Crystal; Space group; Case; Theory; Remark; Result; observed
orange mercury diiodide; I41/amd, No. 141; -; rVV10; -; volume 41.0 Å³/atom; volume 39.67 Å³/atom (200 K, diffraction)
Pt4RhV5; P4/mmm, No. 123; -; DFT (PBEsol); -; DOS within ~0.4 eV of EF 0.855 states/eV per atom; -
Al2Ti6O; P-3m1, No. 164; (0001)-oriented surface, 18.5 Å film; DFT (PBEsol); -; surface energy 2.39 J m⁻²; -
Ti3Si5C8; R3m, No. 160; carbon-site germanium (GeC) (site 5 of 8), 12.5% Ge; DFT (PBEsol); -; calculated energy gap between occupied and unoccupied states 0.000 eV; -
Al2CuAg2; Imm2, No. 44; neutral silver-on-aluminum antisite defect (AgAl) (next to 2 Ag, 6 Al and 4 Cu), 35-atom cell, from the pure elements; r2SCAN+SOC; doubtful: it includes the strain energy of another functional's geometry; defect formation enthalpy ΔHf 0.38 eV; -
copper indium disulfide; -; (010)-cut slab, about 8 Å thick (on the ordered crystal's own axes); DFT (PBEsol); -; "cell length a 6.383 angstrom; cell parameter along the b axis 6.716 angstrom; average nearest-neighbor distance 2.282 angstrom; thickness between the outermost atoms 6.242 angstrom"; -
Ni5Sn7; I4mm; Bi substituting for Sn (site 3 of 3), 1 in 21; DFT (r2SCAN); -; DOS within ~0.4 eV of EF 0.433 states/eV per atom; -
FeVMn4Ge2N2; I422, No. 97; -; LAK; doubtful; "DOS within ~0.4 eV of EF 0.594 states/eV per atom; spin polarization P close to the Fermi level -31.66 %"; -